Formula  Space group  System  Method  Cell volume per atom [Å3/atom]  lab value
ordered MoS₁.₅Te₀.₅  P3m1  -  PBE+D3(BJ)  18.8  -
CoRh2O4  Fd-3m  -2% biaxial strain in the (001) plane  r²SCAN  10.8  -
Nb  Im-3m  -  DFT-LDA  17.2  volume = 17.98 Å³/atom (diffraction)
nickel monoaluminide  R-3m  -  PET-OMat-S (machine-learned potential)  12.6  NiAl (Pm-3m): volume = 11.96 Å³/atom (diffraction)